At the DFT (PBEsol) level, gamma-HZr (P42/mmc) shows a phonon contribution to the basal-plane electrical resistivity at 300 K of 34.86 uOhm cm, a phonon-limited electrical resistivity ρc at 300 K of 17.07 uOhm cm, an electron-phonon mass enhancement parameter λ of 0.378 and a mean free path of electrons at 300 K of 5.196 nm.
At the DFT (PBEsol) level, CaCu5 (P6/mmm) shows a phonon contribution to the basal-plane electrical resistivity at 300 K of 7.082 uOhm cm, a phonon-limited electrical resistivity ρc at 300 K of 4.000 uOhm cm, an electron-phonon mass enhancement parameter λ of 0.201 and a mean free path of electrons at 300 K of 17.33 nm.
According to DFT (r2SCAN), hexagonal B2Hf (uniaxial strain ∥ [0001]: -2.4%) has a phonon contribution to the basal-plane electrical resistivity at 300 K of 4.530 uOhm cm, a phonon-limited electrical resistivity ρc at 300 K of 5.714 uOhm cm, an electron-phonon mass enhancement parameter λ of 0.134 and a mean free path of electrons at 300 K of 48.25 nm. Experiment gives unstrained B2Hf (P6/mmm) a resistivity of 10 μΩ cm.
According to DFT (PBEsol), Ga3Ta (I4/mmm) ((001) biaxial strain, ε∥ = +2.4%, ε⊥ = 0) has a phonon contribution to the basal-plane electrical resistivity at 300 K of 38.18 uOhm cm, a phonon-limited electrical resistivity ρc at 300 K of 44.00 uOhm cm, an electron-phonon mass enhancement parameter λ of 0.263 and a mean free path of electrons at 300 K of 10.52 nm.
According to DFT (r2SCAN), ZrNbCN (P3m1) has a phonon contribution to the basal-plane electrical resistivity at 300 K of 32.06 uOhm cm, a phonon-limited electrical resistivity ρc at 300 K of 16.46 uOhm cm, an electron-phonon mass enhancement parameter λ of 0.286 and a mean free path of electrons at 300 K of 12.81 nm.
At the DFT (PBEsol) level, NWZr (P3m1) (remark: doubtful) shows a phonon contribution to the basal-plane electrical resistivity at 300 K of 20.80 uOhm cm, a phonon-limited electrical resistivity ρc at 300 K of 15.92 uOhm cm, an electron-phonon mass enhancement parameter λ of 0.424 and a mean free path of electrons at 300 K of 7.265 nm.
According to DFT (PBEsol), LaPt5 (P6/mmm) (cell parameters taken from LaZn5) has a phonon contribution to the basal-plane electrical resistivity at 300 K of 30.50 uOhm cm, a phonon-limited electrical resistivity ρc at 300 K of 12.25 uOhm cm, an electron-phonon mass enhancement parameter λ of 0.481 and a mean free path of electrons at 300 K of 5.155 nm.
At the DFT (PBEsol) level, Ti2AlC MAX phase (P63/mmc) (+1% biaxial strain in the (0001) plane) shows a phonon contribution to the basal-plane electrical resistivity at 300 K of 8.733 uOhm cm, a phonon-limited electrical resistivity ρc at 300 K of 33.69 uOhm cm, an electron-phonon mass enhancement parameter λ of 0.155 and a mean free path of electrons at 300 K of 15.47 nm. Measurements on unstrained Ti2AlC (P63/mmc) find a resistivity of 22.6 μΩ cm (298 K, electrical conductivity) and a resistivity of 36 μΩ cm (295 K).
According to DFT (r2SCAN), Os (P63/mmc) has a phonon contribution to the basal-plane electrical resistivity at 300 K of 8.594 uOhm cm, a phonon-limited electrical resistivity ρc at 300 K of 5.697 uOhm cm, an electron-phonon mass enhancement parameter λ of 0.438 and a mean free path of electrons at 300 K of 8.266 nm. When it is measured, the resistivity is 9.5 μΩ cm (hcp, 273 K), the resistivity is 9.5 μΩ cm (hexagonal, 298 K) and the electron–phonon coupling constant is 0.39 (by McMillan's formula, from Tc and Debye temperature, mu* = 0.13).
At the DFT (r2SCAN) level, hexagonal close-packed Li (uniaxial strain ∥ [0001]: +1.5%) shows a phonon contribution to the basal-plane electrical resistivity at 300 K of 8.688 uOhm cm, a phonon-limited electrical resistivity ρc at 300 K of 9.268 uOhm cm, an electron-phonon mass enhancement parameter λ of 0.351 and a mean free path of electrons at 300 K of 11.91 nm. In the lab, unstrained Li (Im-3m) shows a resistivity of 9.35 μΩ cm (298 K) and a resistivity of 8.55 μΩ cm (273 K, conductivity). In the lab, unstrained Li (phase not stated) shows an electron–phonon coupling constant of 0.45 (point-contact (transport-like) lambda, free-electron model, point-contact spectroscopy).
According to DFT (r2SCAN), ScSe (P63/mmc) (cell parameters taken from ScTe) has a phonon contribution to the basal-plane electrical resistivity at 300 K of 154.7 uOhm cm, a phonon-limited electrical resistivity ρc at 300 K of 49.18 uOhm cm, an electron-phonon mass enhancement parameter λ of 0.566 and a mean free path of electrons at 300 K of 2.604 nm.
At the DFT (r2SCAN) level, L12 Ni3Si (uniaxial strain ∥ [111]: +1.6%) (remark: doubtful) shows a phonon contribution to the basal-plane electrical resistivity at 300 K of 38.76 uOhm cm, a phonon-limited electrical resistivity ρc at 300 K of 40.07 uOhm cm, an electron-phonon mass enhancement parameter λ of 0.129 and a mean free path of electrons at 300 K of 8.922 nm. When unstrained Ni3Si (Pm-3m) is measured, the resistivity is 90 μΩ cm (295 K, upper end of the range 80–90 quoted in a review's table).
At the DFT (PBEsol) level, AgIrMoRu (P3m1) (cell parameters taken from RuIrAgCu) shows a phonon contribution to the basal-plane electrical resistivity at 300 K of 9.726 uOhm cm, a phonon-limited electrical resistivity ρc at 300 K of 20.76 uOhm cm, an electron-phonon mass enhancement parameter λ of 0.424 and a mean free path of electrons at 300 K of 7.002 nm.
At the DFT (PBEsol) level, AlB2-type B2Y (P6/mmm) ((0001) plane strained biaxially by -3.6%) shows a phonon contribution to the basal-plane electrical resistivity at 300 K of 11.12 uOhm cm, a phonon-limited electrical resistivity ρc at 300 K of 16.04 uOhm cm, an electron-phonon mass enhancement parameter λ of 0.441 and a mean free path of electrons at 300 K of 9.291 nm. Experimentally, unstrained B2Y (P6/mmm) has a resistivity of 39 μΩ cm (single crystal, in the basal plane, 293 K) and a resistivity of 39 μΩ cm (300 K).
According to DFT (PBEsol), B2 CoAl (Pm-3m) (-0.5% biaxial strain in the (001) plane) has a phonon contribution to the basal-plane electrical resistivity at 300 K of 3.792 uOhm cm, a phonon-limited electrical resistivity ρc at 300 K of 3.687 uOhm cm, an electron-phonon mass enhancement parameter λ of 0.064 and a mean free path of electrons at 300 K of 64.40 nm. Experiment gives unstrained CoAl (Pm-3m) a resistivity of 14 μΩ cm (295 K). Experiment gives unstrained CoAl (Pm-3m) a resistivity of 16.6 μΩ cm.
At the DFT (PBEsol) level, LaCu2 (P6/mmm) (+2.4% uniaxial strain along [0001], other dimensions held) shows a phonon contribution to the basal-plane electrical resistivity at 300 K of 15.19 uOhm cm, a phonon-limited electrical resistivity ρc at 300 K of 27.01 uOhm cm, an electron-phonon mass enhancement parameter λ of 0.407 and a mean free path of electrons at 300 K of 6.657 nm.
According to DFT (PBEsol), Pd ((001) plane strained biaxially by +1.5%) has a phonon contribution to the basal-plane electrical resistivity at 300 K of 8.274 uOhm cm, a phonon-limited electrical resistivity ρc at 300 K of 8.728 uOhm cm, an electron-phonon mass enhancement parameter λ of 0.358 and a mean free path of electrons at 300 K of 7.303 nm. In the lab, unstrained Pd (Fm-3m) shows a resistivity of 10.7 μΩ cm (99.9% purity) and a resistivity of 10.54 μΩ cm (293 K).
At the DFT (PBEsol) level, InTe-II ((111) plane strained biaxially by -1%) shows a phonon contribution to the basal-plane electrical resistivity at 300 K of 17.61 uOhm cm, a phonon-limited electrical resistivity ρc at 300 K of 16.82 uOhm cm, an electron-phonon mass enhancement parameter λ of 0.619 and a mean free path of electrons at 300 K of 6.878 nm. In the lab, unstrained InTe (cubic rocksalt, Fm-3m) shows an electron–phonon coupling constant of 0.63 (by McMillan's formula, specific heat with McMillan formula).
At the DFT (PBEsol) level, NTaW (P3m1) shows a phonon contribution to the basal-plane electrical resistivity at 300 K of 40.90 uOhm cm, a phonon-limited electrical resistivity ρc at 300 K of 28.06 uOhm cm, an electron-phonon mass enhancement parameter λ of 1.653 and a mean free path of electrons at 300 K of 1.974 nm.
At the DFT (PBEsol) level, C2HfNb (P4/nmm) (superlattice, 2/2 stacking) shows a phonon contribution to the basal-plane electrical resistivity at 300 K of 40.29 uOhm cm, a phonon-limited electrical resistivity ρc at 300 K of 27.08 uOhm cm, an electron-phonon mass enhancement parameter λ of 0.817 and a mean free path of electrons at 300 K of 4.103 nm.
According to DFT (r2SCAN), TiRu2Al (P4/mmm) has a phonon contribution to the basal-plane electrical resistivity at 300 K of 12.62 uOhm cm, a phonon-limited electrical resistivity ρc at 300 K of 7.821 uOhm cm, an electron-phonon mass enhancement parameter λ of 0.280 and a mean free path of electrons at 300 K of 10.86 nm.
At the DFT (PBEsol) level, Hf2Au (I4/mmm) shows a phonon contribution to the basal-plane electrical resistivity at 300 K of 26.87 uOhm cm, a phonon-limited electrical resistivity ρc at 300 K of 27.03 uOhm cm, an electron-phonon mass enhancement parameter λ of 0.321 and a mean free path of electrons at 300 K of 8.571 nm.
At the DFT (r2SCAN) level, In2Li3 (R-3m) shows a phonon contribution to the basal-plane electrical resistivity at 300 K of 10.56 uOhm cm, a phonon-limited electrical resistivity ρc at 300 K of 16.22 uOhm cm, an electron-phonon mass enhancement parameter λ of 0.327 and a mean free path of electrons at 300 K of 14.75 nm.
At the DFT (r2SCAN) level, CNZr2 (P4/mmm) shows a phonon contribution to the basal-plane electrical resistivity at 300 K of 15.39 uOhm cm, a phonon-limited electrical resistivity ρc at 300 K of 13.23 uOhm cm, an electron-phonon mass enhancement parameter λ of 0.496 and a mean free path of electrons at 300 K of 8.504 nm.